cubic boron monoarsenide [F-43m] was studied in revTPSS, where its volume equals 13.6 Å³/atom. As measured, it has a volume of 13.63 Å³/atom (diffraction).

Zn2MoO4(TeO3) [P2_1] was studied in optB88-vdW, where its volume equals 14.4 Å³/atom. In the lab, it shows a volume of 14.14 Å³/atom (293 K, diffraction).

ErPdSb [F-43m] was studied in MS2, where its volume equals 22.6 Å³/atom.

cubic vanadium mononitride was studied in r2SCAN+D3, where its volume equals 8.8 Å³/atom. As measured, it has a volume of 8.82 Å³/atom (293 K, diffraction).

uranium diarsenide [P4/nmm] was studied in vdW-DF-cx, where its volume equals 20.4 Å³/atom. In the lab, UAs2 (P4/nmm) shows a volume of 21.15 Å³/atom (diffraction).

Within revPBE, copper thiocyanate [Pbca] is found to have a volume of 17.6 Å³/atom. Measurements on CuSCN (Pbca) find a volume of 16.53 Å³/atom (diffraction).

Within optB86b-vdW, Sr2Co2O5 [Ima2] is found to have a volume of 12.9 Å³/atom. When Sr2Co2O5 (Ima2) is measured, the volume is 13.36 Å³/atom (diffraction).

rutile zinc difluoride [P4_2/mnm] was studied in MS2, where its volume equals 11.5 Å³/atom. As measured, ZnF2 (P42/mnm) has a volume of 11.56 Å³/atom (293 K, diffraction).

Within r2SCAN+D3, lutetium nickel borocarbide [I4/mmm] is found to have a volume of 10.3 Å³/atom.

filled skutterudite LaOs4Sb12 was studied in revPBE+D3, where its volume equals 23.4 Å³/atom.

Within SCAN, Cu2CdSiS4 [Pmn21] is found to have a volume of 19.0 Å³/atom. Experimentally, Cu2CdSiS4 (Pmn21) has a volume of 19.24 Å³/atom (diffraction).

Within revPBE, L12 Mn3Ir is found to have a volume of 12.8 Å³/atom.

Within optB88-vdW, rock-salt NaCl [Fm-3m] is found to have a volume of 22.1 Å³/atom. Experiment gives it a volume of 22.43 Å³/atom (diffraction).

Within optB86b-vdW, bismuth telluride chloride [P6_3mc] is found to have a volume of 33.0 Å³/atom.

NaSmP2S6 [P2_1/c] was studied in r2SCAN+D4, where its volume equals 21.8 Å³/atom. Experimentally, NaSmP2S6 (P21/c) has a volume of 21.80 Å³/atom (diffraction).

Within PET-OMat (a learned potential that was trained on PBE), at its own relaxed structure and not DFT's, C15 ZrCo2 [Fd-3m] is found to have a volume of 13.7 Å³/atom. Experimentally, ZrCo2 (Fd-3m) has a volume of 13.89 Å³/atom (diffraction).